Calculated properties

Q: What does DFT (PBEsol) give for Mg2CaBN3 [P63/mmc, #194]?
A: The DOS within ~0.4 eV of EF is 0.205 states/eV per atom.

Q: What does HSE06 hybrid DFT give for BaMg2Au2 [I4/mmm, #139]?
A: The cell volume per atom is 26 Å³/atom.

Task: estimate the MACE-MPA-0 (machine-learned potential) result for Al4SiGe3O14 [R-3m].
Answer: cell volume per atom 9 Å³/atom

Q: What does PET-OMat-S (machine-learned potential) give for Zr3Te2Se [R32, #155]?
A: The cell volume per atom is 23 Å³/atom.

Task: estimate the r2SCAN meta-GGA result for HfZrTa2Si2 [Cm, #8].
Answer: cell volume per atom 17 Å³/atom

Task: estimate the DFT (PBEsol) result for GaAl5SbAs5 [P3m1, #156] (under biaxial strain of -3% in the (0001) plane).
Answer: cell volume per atom 23 Å³/atom

Q: What does DFT-LDA give for TiNbAl2 [P4/mmm, #123]?
A: The DOS within ~0.2 eV of EF is 0.627 states/eV per atom and the average Fermi velocity is 4.623 10⁵ m/s.

Q: What does DFT (PBEsol) give for MgScTiCSn [Pmmm, #47]?
A: The enthalpy of formation is -0.5 eV per atom.

Task: estimate the WC result for Ga2AlN2P [Imm2, #44] (remark: without LO-TO splitting).
Answer: ω_max(Γ) 655 cm-1

When unstrained Cu2O (Pn-3m) is measured, the band gap is 2.2 eV (direct).
Task: estimate the PBEsol+U result for cuprite (Cu2O) (under biaxial strain of +3% in the (110) plane, other dimensions fixed).
Answer: computed minimum direct band gap 0.642 eV

Task: estimate the HSE06 hybrid DFT result for Ca2Al2In [Immm] (on the lattice of Ca2Zn2In).
Answer: DOS within ~0.2 eV of EF 0.535 states/eV per atom

Q: What does r2SCAN meta-GGA give for Zr2TaSi6 [C222, #21]?
A: The DOS within ~0.2 eV of EF is 0.262 states/eV per atom.

Q: What does r2SCAN meta-GGA give for Ag2AuSbTe4 [I-42m]?
A: The cell volume per atom is 33 Å³/atom.

Task: estimate the PET-OMat-S (machine-learned potential) result for In4Ga2P5As [P3m1] (remark: without LO-TO splitting).
Answer: ω_max(Γ) 346 cm-1

Task: estimate the QSGW result for Sr2HfS4 [Pbam, #55] (uniaxially strained by +1% along [010]).
Answer: computed Eg 3.1 eV

Q: What does DFT (PBEsol) give for YPdZnSi2 [I-4m2]?
A: The ab-plane ρ × λ is 20.02 10⁻¹⁶ Ω m², the ρλ along the c-axis is 21.66 10⁻¹⁶ Ω m², the VRH Poisson's ratio is 0.265, the polycrystalline longitudinal sound velocity is 5.893 km/s, the polycrystalline transverse sound velocity is 3.331 km/s and the elastic Debye temperature θD is 433.9 K.

Q: What does optB88-vdW give for CsRbAlGaS4 [C2]?
A: The reciprocal of the direction-averaged inverse hole effective mass is 1.732 m_0.

Task: estimate the r2SCAN meta-GGA result for SnSi3 [P-3m1, #164] (uniaxially strained by +3% along [0001]).
Answer: wavenumber of the lowest-lying optical phonon at the Brillouin zone centre (negative if imaginary) 52.53 cm-1, isotropic average of the lattice thermal conductivity tensor at 300 K 51.49 W/(m K), κ_lat ⊥ c at 300 K 60.67 W/(m K), κL along the c axis at 300 K 33.14 W/(m K) and average lattice thermal conductivity of the isotopically pure crystal at 300 K 59.64 W/(m K)

When MoSSe (Janus 2H-type monolayer, P3m1) is measured, the highest zone-centre phonon is 441 cm⁻¹ (monolayer, 298 K, Raman).
Q: What does rVV10 give for MoSSe [Cm, #8] (under biaxial strain of +2.25% in the (100) plane) (remark: without LO-TO splitting)?
A: The ω_max(Γ) is 400 cm-1.

Task: estimate the mBEEF result for KCsAl2Si2 [P4mm].
Answer: DOS within ~0.2 eV of EF 0.117 states/eV per atom

Task: estimate the PET-OMat-S (machine-learned potential) result for VFeSb [F-43m].
Answer: cell volume per atom 16 Å³/atom

Task: estimate the PET-OMat-S+D3(BJ) (machine-learned potential) result for ZrVBr6 [P-31m].
Answer: G_VRH 4.77 GPa, Young's modulus E in the Hill approximation 12.69 GPa, elastic stiffness coefficient c11 21.55 GPa, elastic stiffness coefficient c12 5.27 GPa, elastic stiffness coefficient c13 2.92 GPa and elastic stiffness coefficient c33 53.98 GPa

Task: estimate the DFT (PBEsol) result for Sn2Hg4Se5Te [P3m1, #156].
Answer: bulk modulus B0 37 GPa

Task: estimate the DFT (PBEsol) result for K5ClI4 [Immm].
Answer: enthalpy of formation -1.7 eV per atom

Q: What does HSE06 hybrid DFT give for NiCuAs [P4/nmm]?
A: The computed Eg is 0.0 eV.

As measured, Si0.75Ge0.25 (diamond-type random alloy, Fd-3m) has a highest zone-centre phonon of 502 cm⁻¹ (film, 300 K, Raman scattering).
Task: estimate the DFT (PBEsol) result for GeSi3 [P-4m2] (at 3 GPa) (remark: without LO-TO splitting).
Answer: ω_max(Γ) 505 cm-1

Q: What does PET-MAD-S 1.6 (machine-learned potential) give for Mg4ZnS5 [R3m, #160]?
A: The G_VRH is 22.77 GPa, the Young's modulus E in the Hill approximation is 60.74 GPa, the elastic stiffness coefficient c11 is 98.97 GPa, the elastic stiffness coefficient c12 is 44.85 GPa, the elastic stiffness coefficient c13 is 38.14 GPa and the elastic stiffness coefficient c33 is 108.1 GPa.

Task: estimate the PET-OMat-S (machine-learned potential) result for Cd5S3SeTe [R3m, #160].
Answer: enthalpy of formation -0.6 eV per atom

Task: estimate the DFT (PBEsol) result for TaCu2Al3 [P4/mmm, #123] (remark: without LO-TO splitting).
Answer: ω_max(Γ) 324 cm-1

Experiment gives unstrained CoPt3 (Pm-3m) a volume of 14.06 Å³/atom (diffraction).
Task: estimate the HSE12s result for CoPt3 [C2/m, #12] (under biaxial strain of +3.6% in the (001) plane).
Answer: cell volume per atom 15 Å³/atom

Task: estimate the r2SCAN meta-GGA result for Sc2SnO [R-3m, #166].
Answer: intrinsic resistivity at 300 K 30 uOhm cm

In the lab, Cu3N (cubic anti-ReO3, Pm-3m) shows a highest zone-centre phonon of 629.1 cm⁻¹ (film, FTIR reflectivity and transmissivity).
Task: estimate the DFT (PBEsol) result for anti-ReO3 Cu3N (remark: without LO-TO splitting).
Answer: ω_max(Γ) 678 cm-1